Task: estimate the PBE+SOC result for PbMoO3 [Pm-3m] (at 20 GPa).
Answer: theoretical band gap Eg 0.00 eV

Q: What does GW (G0W0@PBE) give for BaTiO3 [Amm2] (+1.5% biaxial strain in the (010) plane)?
A: The theoretical band gap Eg is 3.72 eV.
When unstrained BaTiO3 (P4mm) is measured, the band gap is 3.2 eV.

Q: What does HSE06@PBE give for a 2D sheet of GeBi2Te4 (under an in-plane biaxial strain of +2%)?
A: The theoretical band gap Eg is 1.21 eV.

Q: What does PBE give for In2GaAlO6 [Cm] (in the Sc2GaAlO6 lattice)?
A: The theoretical band gap Eg is 2.20 eV.

Q: What does PBEsol give for alpha-quartz SiO2?
A: The theoretical band gap Eg is 5.61 eV.
Experiment gives it a band gap of 9.0 eV (quartz, approximate).

Task: estimate the TASK result for InGaPAs [Cm].
Answer: theoretical band gap Eg 1.19 eV

Q: What does PBEsol give for a 2D sheet of TiPS4 (in the CrPS4 lattice)?
A: The theoretical band gap Eg is 0.00 eV.

Task: estimate the GW (G0W0@LDA) result for cubic SrCl2 (in the BaCl2 lattice).
Answer: theoretical band gap Eg 7.26 eV
Measurements on unstrained SrCl2 (Fm-3m) find a band gap of 7.5 eV (Cl K and L2).

Task: estimate the rSCAN result for TiIrO4 [Pmmm] (+2% uniaxial strain parallel to [010]).
Answer: theoretical band gap Eg 0.00 eV

Task: estimate the r²SCAN result for barium monoferrite (BaFe2S4).
Answer: theoretical band gap Eg 1.22 eV

Task: estimate the HSE06 result for wurtzite InN [P63mc].
Answer: theoretical band gap Eg 0.57 eV
Experiment gives it a band gap of 0.69 eV (wurtzite, 0 K).

Q: What does BLYP give for NbSi4C5 [I-4m2] (+1% uniaxial strain parallel to [001])?
A: The theoretical band gap Eg is 0.00 eV.

Task: estimate the PBE+D3(BJ) result for TiReS4 [P-3m1] (in the WReS4 lattice).
Answer: theoretical band gap Eg 0.00 eV

Q: What does PBE give for HfSiC2 [P63mc] (under biaxial strain of -2.25% in the (0001) plane, other dimensions fixed)?
A: The theoretical band gap Eg is 0.81 eV.

Q: What does PBE+D3 give for Na3ClI2 [P-3m1]?
A: The theoretical band gap Eg is 3.43 eV.

Q: What does revPBE give for WTiO4 [Cmmm]?
A: The theoretical band gap Eg is 0.00 eV.

Task: estimate the TPSS result for ZnRh2O4 [Fd-3m] (on the lattice of MnRh2O4).
Answer: theoretical band gap Eg 1.06 eV
Experimentally, unstrained ZnRh2O4 (spinel, Fd-3m) has a band gap of 2.2 eV (approximate).

Q: What does HSE03 give for Al2AsSb [P-4m2]?
A: The theoretical band gap Eg is 1.20 eV.

Task: estimate the rev-vdW-DF2 result for CdPbAsCl [P3m1] (on the lattice of CdPbPCl).
Answer: theoretical band gap Eg 0.00 eV

Task: estimate the LDA result for HfZr3O8 [P-4m2] (in the HfTi3O8 lattice).
Answer: theoretical band gap Eg 3.95 eV

Task: estimate the HSE06@PBE result for stibnite (Sb2S3) [Pnma] (on the lattice of Sb2Se3).
Answer: theoretical band gap Eg 1.85 eV
Experimentally, unstrained Sb2S3 (stibnite, Pnma) has a band gap of 1.72 eV.

Q: What does revPBE give for FeNi2O4 [Fd-3m] (-2.25% biaxial strain in the (001) plane) (remark: doubtful)?
A: The theoretical band gap Eg is 0.00 eV.

Task: estimate the r²SCAN result for Co2PtPdNi4 [Pmmm].
Answer: theoretical band gap Eg 0.00 eV

Q: What does GW (G0W0@PBE) give for hexagonal La2O2S [P-3m1] (biaxial ε∥ = +2.4%, (10-10) plane)?
A: The theoretical band gap Eg is 4.42 eV.

Task: estimate the PBEsol+D3(BJ) result for argutite (GeO2) (biaxial ε∥ = +0.5%, (001) plane).
Answer: theoretical band gap Eg 1.53 eV
In experiments on unstrained GeO2 (rutile, P42/mnm), the band gap is 4.6 eV (single crystal, spectroscopic ellipsometry).

Task: estimate the GW (G0W0@PBE) result for InGaAlP3 [P3m1].
Answer: theoretical band gap Eg 1.89 eV

Q: What does HSE06@PBE give for Hf3ZrO8 [I-42m]?
A: The theoretical band gap Eg is 6.36 eV.

Q: What does revPBE+D3(BJ) give for a sheet of BiSbTe3?
A: The theoretical band gap Eg is 0.95 eV.

Task: estimate the r²SCAN result for MoFeGa [I4mm] (remark: doubtful).
Answer: theoretical band gap Eg 0.00 eV

Task: estimate the vdW-DF-cx result for Na2Zn2CSe [P4mm].
Answer: theoretical band gap Eg 0.64 eV

Q: What does HSE06 give for MgCd4SSe4 [Imm2]?
A: The theoretical band gap Eg is 1.93 eV.

Task: estimate the HSE06@PBE result for anti-Ruddlesden-Popper Sr4Sb2O [I4/mmm] (in the Sr4Bi2O lattice).
Answer: theoretical band gap Eg 1.72 eV